r2SCAN+SOC gives fluorite-type PtIn₂(311) (7.7 Å thick film) a calculated E_gap of 0.0 eV.
DFT-HSE06 gives the (110) surface of Ba2MgSeO6 [Fm-3m] (8.4 Å film) a calculated E_gap of 2.7 eV.
HSE12 predicts that LaYBC₂ [I4mm] has a calculated E_gap of 0.0 eV.
DFT-HSE06 predicts that a (100)-oriented surface of PbO₂ (lead dioxide) [Pnma] (16.3 Å thick film) has a calculated E_gap of 0.6 eV. In experiments on bulk PbO2 (β, P42/mnm), the optical gap is 1.7 eV.
DFT-PBEsol predicts that ZrNbCGe(11-20) [P-3m1] (8.1 Å thick film) has a calculated E_gap of 0.0 eV.
DFT-HSE06 gives AgIn₅Se₈ [P-42m] a calculated E_gap of 1.0 eV. Experiment gives AgIn5Se8 (P-42m) a band gap of 1.1 eV (polycrystal, UV-vis absorption edge).
HISS predicts that the (001) surface of Na3ScF6 [P21/c] (8.1 Å film) has a calculated E_gap of 9.3 eV.
DFT-HSE06 gives Pd₃Sb₂(010) [Ibam] (10.9 Å thick film) a calculated E_gap of 0.0 eV.
PBEsol+DMFT predicts that Cr2Ag2SbS6 [C2/m] has a calculated E_gap of 0.0 eV.
DFT-HSE06 predicts that a sheet of SnSiTe3 [P-31m] (1 layer) (remark: doubtful) has a calculated E_gap of 0.2 eV.
rev-vdW-DF2 predicts that ZrSnSSe₃ [Pm] has a calculated E_gap of 0.4 eV.
DFT-r2SCAN gives a (10-10) thin film of Sc₂InN (slab thickness of about 14 Å, indexed in the ordered cell, In atoms nearest the surface replaced with Al) a calculated E_gap of 0.0 eV.
DFT-PBEsol gives ordered Li₃As₀.₅Sb₀.₅(11-20) [P-6m2] (6.7 Å thick film) a calculated E_gap of 0.9 eV.
DFT-HSE06 predicts that SrNiAl₂(11-20) [R3m] (8.4 Å thick film) has a calculated E_gap of 0.0 eV.
HSEsol predicts that Ga₃AlAs₃Sb(11-20) [R3m] (4.1 Å thick film) has a calculated E_gap of 2.2 eV.
DFT-r2SCAN gives Y₈IrZn₂ [C2/m] a calculated E_gap of 0.0 eV.
DFT-HSE06 predicts that the (010) surface of CdSnO3 [P21/m] (8.1 Å film) has a calculated E_gap of 2.2 eV. Experiment gives bulk CdSnO3 (Pnma) a band gap of 3.0 eV (powder).
DFT-HSE06 predicts that RhIr₃ [Fmmm] has a calculated E_gap of 0.0 eV.
HISS gives LaIr2PdAl4 [R-3m] a calculated E_gap of 0.0 eV.
HSE12 predicts that K₃F₂Br [Immm] has a calculated E_gap of 6.2 eV.
HISS gives a (11-20)-oriented surface of TiSe (titanium monoselenide) [P-6m2] (10.1 Å thick film) a calculated E_gap of 0.0 eV.
DFT (LDA) predicts that the (110) surface of Sc2FeIn [P4/mmm] (4.5 Å film) has a calculated E_gap of 0.0 eV.
GW (G0W0 from r2SCAN) predicts that the (100) surface of Ga2Al3P5 [C2] (4.3 Å film) has a calculated E_gap of 2.5 eV.
DFT-PBEsol gives SnSSe(001) [F-43m] (10.6 Å thick film) a calculated E_gap of 0.4 eV. Measurements on SnSSe (alloy, P-3m1) find a band gap of 1.59 eV (nanostructure, diffuse reflectance).
r2SCAN+rVV10 gives ordered K₁.₂₅Na₀.₇₅O [Imm2] a calculated E_gap of 1.1 eV.
DFT-PBEsol gives HfNb₁₁(010) [Cmmm] (7.0 Å thick film) a calculated E_gap of 0.0 eV.
DFT-HSE06 gives a (110)-oriented surface of CdS (cadmium sulfide) [P4₂/mnm] (7.5 Å thick film) a calculated E_gap of 0.0 eV. In experiments on bulk CdS (P63mc), the band gap is 2.45 eV (298 K).
DFT-HSE06 predicts that a two-dimensional (2D) nanosheet of SnGeTe₃ [P-31m] (2 ML) has a calculated E_gap of 0.0 eV.
DFT-HSE06 gives HgTl₄S₂(100) [P-1] (11.6 Å thick film) a calculated E_gap of 1.8 eV.
HISS predicts that Hf₂Ti₃Ge₄(010) [P2₁/c] (6.8 Å thick film) has a calculated E_gap of 0.0 eV.
HSEsol gives Mg₂In₇ [P-31m] a calculated E_gap of 0.0 eV.
BLYP predicts that a (110) thin film of Ti₃W₂Zn (around 9 angstroms thick, outermost titanium swapped out for vanadium) has a calculated E_gap of 0.0 eV.